Computed values

At the HISS level, the (11-20) surface of rhombohedral ZnReF6 (space group No. 148) (t_film = 10.3 Å) shows a highest spin moment of any atom of 1.826 μ_B. At the r2SCAN+D3(BJ)-ATM level, the (10-10) surface of MgVN2 (space group R-3m) (6.7 Å film) shows a highest spin moment of any atom of 1.256 μ_B. At the r2SCAN+rVV10 level, rhombohedral Cs4CdNi3F12 (space group No. 166) shows a highest spin moment of any atom of 1.747 μ_B. According to HLE16, hexagonal FrNiBr3 (space group No. 194) has a highest spin moment of any atom of 1.285 μ_B. According to HISS, DyAgCu4 (space group F-43m) has a highest spin moment of any atom of 4.354 μ_B. At the optPBE-vdW level, rhombohedral Ba2LaRuO6 (space group No. 148) (remark: not the ground state) shows a highest spin moment of any atom of 1.966 μ_B. Experiment gives Ba2LaRuO6 (P-1) an ordered moment of 1.96 μB (powder, for Ru, neutron diffraction). At the HSE06 level, the (1 0 1) surface of tetragonal Mn2GeSe4 (space group No. 121) (t_film = 5.1 Å) (remark: not the ground state) shows a highest spin moment of any atom of 4.493 μ_B. At the PBEsol level, a (100) film of V2MnPd8 (about 13 Å thick (on the ordered crystal's own axes), with Ni for the outermost Pd) (remark: doubtful) shows a highest spin moment of any atom of 3.714 μ_B. At the HISS level, the (1 0 0) surface of tetragonal UNCl (space group No. 129) (t_film = 3.8 Å) shows a highest spin moment of any atom of 1.617 μ_B. At the TM level, monoclinic MnBiS2Br (space group No. 12) (remark: not the ground state) shows a highest spin moment of any atom of 4.415 μ_B. According to PBEsol, Cl substituting for O (Cl_O) (4-fold site) in triclinic Na4MoN2O2 (space group No. 2) (1 out of 8) (remark: doubtful: differences from other cells or methods may come from unequal k-meshes, smearings or other settings) has a highest spin moment of any atom of 0.278 μ_B. At the r2SCAN+SOC level, NpO2 (space group Fm-3m) shows a highest spin moment of any atom of 2.911 μ_B and a maximum absolute local orbital moment of 1.463 μ_B.